First-principles data

Formula, Space group, System, Functional, Result, experimental value
cubic Mg6GeSe2S6, Fm-3m, -, HSE06 hybrid DFT, net spin moment 0.00 μB per atom, -
monoclinic Al2O3, Cm, -, r2SCAN meta-GGA, volume 9.9 Å³ per atom, Al2O3 (R-3c): volume 8.48 Å³/atom (diffraction)
trigonal RbCoMn2O6, P-31m, -, r²SCAN+U, mass density 4.13 g cm⁻³; E_compound − E_competing phases -36 meV atom⁻¹, -
CaZn2Al2Ge2, P-6m2, -, "phonons alone in r²SCAN, at 300 K", "electron λ_mfp (300 K, r2SCAN) 24.7 nm", -
chalcopyrite CuGaS2, -, carriers: both, "PBEsol, with HSE06's band energies", "τm (holes) 51 fs; thermopower magnitude at a hole density of 10¹⁸ cm⁻³ from the same model 440 uV/K; acoustic-phonon share of the inverse hole mobility 1/μh (nearest 5%) 5 %; m*_DOS,h (HSE06 bands) 0.84 m₀; ambipolar mobility μa 180 cm²/(V s)", -
tetragonal FeNi4, I4/m, -, "phonons alone in PBEsol, with the spins held in order, at 300 K", resistivity due to electron-phonon scattering at 300 K 2.26 micro-ohm cm; electron mean free path due to electron-phonon scattering at 300 K 67.1 nm, "FeNi4 (fcc solid solution, Fm-3m): resistivity 14.5 μΩ cm (295 K)"
Cs2KTlF6, Fm-3m, -, r²SCAN+rVV10, net spin moment 0.00 μB per atom, -
GaAl(BO3)2, P2/c, -, HSE06 hybrid DFT, calculated Eg (direct) 7.05 eV, -
cubic Ti2WRe, Fm-3m, (211) surface, DFT (PBEsol), workfunction 4.13 eV, -
rhombohedral LaZnPO, R-3m, -, HSE06 hybrid DFT, volume 18.5 Å³ per atom, -
monoclinic RaIn4S7, Pc, -, r2SCAN meta-GGA, heat of formation -1.04 eV per atom, -
AlBS3, P63, element: S, "r²SCAN, initial state alone", average S 2p3/2 binding energy in the initial-state approximation 159.97 eV; initial-state ΔEB of S 2p3/2 (max − min over sites) 0.95 eV, -
trigonal Nb2V4O9, P-3c1, -, r²SCAN+U with independent particles and r²SCAN+U's gap, polarization anisotropy of the absorption onset 0.08 eV; IPA optical dielectric constant 9.36; abs. coeff. (589 nm) 46.61 per μm; photovoltaic efficiency limit for an absorber thickness of 30 nm 18.8 %, -
beta-Lu2Si2O7, -, -, HSE06 hybrid DFT, "κ_lat (a axis, 300 K, HSE06 BTE) 11.29 W/mK; κ_lat along the b axis at 300 K from the phonon Boltzmann equation in HSE06 7.83 W/mK; κL along c at 300 K (HSE06, phonon BTE) 10.23 W/mK; phonon mean free path at 50% cumulative lattice thermal conductivity at 300 K (BTE, HSE06) 71.2 nm; HSE06-BTE average κ_lat at 300 K with no isotope scattering 9.89 W/mK; four-phonon scattering fraction for heat-carrying phonons at 300 K (BTE, HSE06) 9.6 %", "thermal conductivity 4.4 W/(m K) (295 K), thermal conductivity 8.7 W/(m K) (polycrystal, 295 K, steady-state thermoreflectance)"
orthorhombic SrYHf2N4, Imma, -, "r²SCAN, from the optical spectrum", plasma frequency of the Drude term 4.79 eV, -
monoclinic GeS, P21/m, -, optB86b-vdW, volume 20.9 Å³ per atom, GeS (Pnma): volume 20.48 Å³/atom (diffraction)
tetragonal Ac5InTe4, I4/m, spin-orbit: if heavy, "Ziman's formula (on r²SCAN's electron-phonon coupling, with PBEsol's spin-orbit correction)", r2SCAN phonon-limited temperature coefficient of resistivity α at 300 K with any correction for spin-orbit coupling 0.342 % per K, -
orthorhombic ZrSnO4, Pca21, "wavelength: 193, thickness: 1200, diameter: 40, bias: 3, gap: HSE06, bands: semilocal", "HSE06, with r²SCAN's spin-orbit correction", calculated photodiode Eg 4.60 eV, -
rhombohedral NiSi4P3, R3m, -, r2SCAN meta-GGA, volume 17.8 Å³ per atom, -
monoclinic Cu2CdGeSe2S2, C2, -, DD-r²SCANH with spin-orbit coupling, calculated band gap 1.06 eV, -
trigonal K2H, P-3m1, (02-23) surface, r2SCAN meta-GGA, surface formation energy 0.13 J/m2, -
orthorhombic Be2Ga2SnO7, Cmc21, -, "r²SCAN with the gap of HSE06, with independent particles", largest principal value of the long-wavelength refractive index n∞ 1.75; WDD single-effective-oscillator energy Eo 10.9 eV, -
tetragonal HgTaO3, P-4c2, -, r2SCAN meta-GGA, heat of formation -2.31 eV per atom, -
orthorhombic LiAg2PO4, Pmn21, -, HSE06 hybrid DFT, heat of formation -1.59 eV per atom, -